Calculations on the alpha-alumina (0001) surface (4.3 Å thin film) with HSE06@PBE yield a calculated smallest direct gap of 5.067 eV. As measured, bulk Al2O3 (α, R-3c) has a band gap of 8.8 eV (300 K).

With PBE+D3(BJ), we obtain for a two-dimensional (2D) nanosheet of SnGeSb4Te8 [Cm] (1-layer) a cleavage energy of 0.5 J/m².

Calculations on RuAsP [Pmn21] with MACE-MPA-0 (machine-learned potential) yield an energy of formation of -0.5 eV per atom.

Calculations on ordered Zr0.5Ti0.5N [R-3m] with rSCAN yield a density of states within about 0.4 eV of the Fermi level of 0.365 states/eV per atom.

Calculations on an In atom occupying an Ag lattice site (site 8 of 9) in Mg3Ag13 [P4mm] (site fraction 1/26) with PBEsol (remark: doubtful) yield a substitution energy of 0.1 eV.

With PW91, we obtain for the GePb2 (100) surface [I-4m2] (4.7 Å thin film) a calculated band gap of 0.0 eV.

Calculations on the (0001) surface of hexagonal diamond Sn [P63/mmc] (3.8 Å film, hydrogen-capped) with LDA yield a surface energy relative to the bulk and H2 molecules of 0.319 J/m².

Calculations on a neutral Te vacancy (site 3 of 4) in SnGe3Te4 [Cm] (32-atom cell, from the pure elements) with LAK (remark: doubtful: it includes the strain energy of another functional's geometry) yield a defect formation energy of 0.4 eV.

Calculations on a two-dimensional (2D) nanosheet of indium monoselenide (InSe) [R3m] (2 layers thick) with PBE+D3(BJ) yield a hole mass (harmonic mean over directions) of 2.339 m_e.

With PBEsol, we obtain for a neutral S vacancy (next to 3 Mg and 1 Zn) in Mg2CdZnS4 [R3m] (32-atom cell, from the pure elements) a defect formation energy of 3.9 eV.

Calculations on the CoNiGeSi (110) surface [Pmm2] (8.9 Å thin film) with PBEsol yield a density of states within about 0.2 eV of the Fermi level of 0.650 states/eV per atom.

Calculations on a Sb atom occupying a Ge lattice site (3-fold site) in GeSiCSn [R3m] (site fraction 1/8) with PBE yield a density of states within about 0.4 eV of the Fermi level of 0.198 states/eV per atom.

With HSE06, we obtain for the (100) surface of Pb2SnSe3 [Immm] (8.5 Å film) an ionization potential of 4.8 eV.

With vdW-DF, we obtain for a neutral O self-interstitial in tetragonal barium titanate [P4mm] (calculated in a cell of 30 atoms) a calculated widest gap near the Fermi level of 1.876 eV and a calculated gap between filled and empty levels of 1.876 eV. In the lab, undoped BaTiO3 (P4mm) shows a band gap of 3.25 eV.

With LDA, we obtain for the (100) surface of α-cristobalite SiO2 [P41212] (10.0 Å film) (remark: doubtful: it includes the strain energy of another functional's geometry) a surface energy of 2.2 J/m². As measured, SiO2 (amorphous) has a mean surface energy of 0.259 J/m² (296 K, surface enthalpy, dried precipitated silica gel, heat of solution calorimetry).

With PBE+D3, we obtain for Al3GaAs4 [P3m1] a calculated band gap of 1.3 eV. Measurements on Ga0.25Al0.75As (alloy, F-43m) find a band gap of 2.0 eV (300 K, indirect, Schottky barrier photoresponse).

With vdW-DF-C09, we obtain for the (010) surface of LaYO3 [P21/m] (3.7 Å film) an electron affinity of 1.0 eV.

Calculations on PbSO3 [P21/m] with SevenNet-l3i5 (machine-learned potential) yield an energy of formation of -1.3 eV per atom. In experiments on PbSO3 (phase not stated), the formation enthalpy is -669.9 kJ/mol, or -1.389 eV/atom (298 K).

With PBEsol, we obtain for zinc-blende Si0.5Ge0.5 a bulk modulus of 81 GPa.

With PBE+D3(BJ), we obtain for a two-dimensional (2D) nanosheet of MoSeTe [P63mc] (1-layer) (remark: doubtful) an electron affinity of 3.4 eV.

With LDA, we obtain for a sheet of HfPt3S3Se5 [Pm] (1 layer) (remark: doubtful) an electron affinity of 5.0 eV.

With PBEsol, we obtain for a neutral Al vacancy (site 2 of 2) in InGa3Al2N6 [Cm] (36-atom cell, from the pure elements) a defect formation energy of 9.3 eV.

With r²SCAN+rVV10, we obtain for iron(II) iodide (FeI2) [P-3m1] a density of states within about 0.4 eV of the Fermi level of 0.745 states/eV per atom and a largest spin moment on one atom of 3.496 μB. Measurements on it find an ordered moment of 3.7 μB (CdI2 type, for Fe).

With r²SCAN, we obtain for MgZn4SSe4 [R3m] a mean electron mass of 0.16 electron masses.

Calculations on a two-dimensional (2D) nanosheet of ordered PtS0.5Se1.5 [Cm] (1-layer) with r²SCAN+D3(BJ) yield a calculated band gap of 1.6 eV.

Calculations on the AlBN2 (11-20) surface [P3m1] (8.6 Å thin film) with PBEsol yield an electron affinity of 2.5 eV.

Calculations on a (11-20) thin film of bismuth (Bi) (t ≈ 12 Å, outermost Bi atoms replaced with Sn) with PBE yield a density of states within about 0.2 eV of the Fermi level of 0.577 states/eV per atom.

Calculations on B1 hafnium nitride with revPBE yield a calculated band gap of 0.0 eV. When HfN (Fm-3m) is measured, the band gap is 0 eV (a metal, no gap).

With rSCAN, we obtain for a Ga atom occupying a Ge lattice site in A15 niobium-germanium [Pm-3n] (x_Ga = 25%) a density of states within about 0.4 eV of the Fermi level of 1.092 states/eV per atom.

Calculations on a two-dimensional (2D) nanosheet of ordered GeS0.5Se0.5 [Pmc21] (1-layer) with rev-vdW-DF2 yield a mean electron mass of 0.28 electron masses.

Calculations on ordered Ba0.2Sr0.8O [Immm] with HSE06@PBE yield a calculated smallest direct gap of 4.115 eV.

Calculations on a neutral Se vacancy (next to 6 Sb) in GeSb2Se4 [R3m] (28-atom cell, from the pure elements) with LDA (remark: doubtful: it includes the strain energy of another functional's geometry) yield a defect formation energy of 2.0 eV.